First-principles data

ZrS (P63/mmc); r2SCAN+rVV10; formation energy per atom: -1.8 eV per atom
Li4 O24 Ti11 (No. 1); DFT (r2SCAN); formation energy per atom: -3.1 eV per atom
La2(CN2)3 (C2/c); DFT (r2SCAN); formation energy per atom: -0.9 eV per atom [measured: La2(CN2)3 (phase not stated): formation enthalpy = -229 kcal/mol (298 K)]
La1 Pt3 S4 (No. 223); DFT (LDA); formation energy per atom: -1.0 eV per atom
NiPd2 (I4/mmm); DFT (r2SCAN); formation energy per atom: 0.0 eV per atom
Cu8 Ge4 Mg4 P1 Te15 (No. 8); HSEsol; formation energy per atom: -0.3 eV per atom
La2Cu2Al (P4/mbm); r2SCAN+rVV10; formation energy per atom: -0.2 eV per atom
Ag3 In1 Y4 (No. 166); DFT (r2SCAN); formation energy per atom: -0.4 eV per atom
Cd4 S1 Se3 (No. 215); r2SCAN+rVV10; formation energy per atom: -0.7 eV per atom
TiRh5 (Cmmm); DFT (r2SCAN); formation energy per atom: -0.4 eV per atom
Ba3 P4 Sn2 (No. 14); r2SCAN+rVV10; formation energy per atom: -1.0 eV per atom
Na3ZrNbSi3O12 (Cc); r2SCAN+rVV10; formation energy per atom: -2.9 eV per atom
Bi1 Ni2 Sc5 (No. 140); DFT (r2SCAN); formation energy per atom: -0.5 eV per atom
perovskite HoScO$_3$; DFT (r2SCAN); formation energy per atom: -3.9 eV per atom
gamma-TiCu (No. 129); DFT (r2SCAN); formation energy per atom: -0.1 eV per atom [measured: formation enthalpy = -19.2 kJ/mol (powder, high-temperature calorimetry)]
Al1 In1 Sb2 (No. 115); DFT (r2SCAN); formation energy per atom: -0.3 eV per atom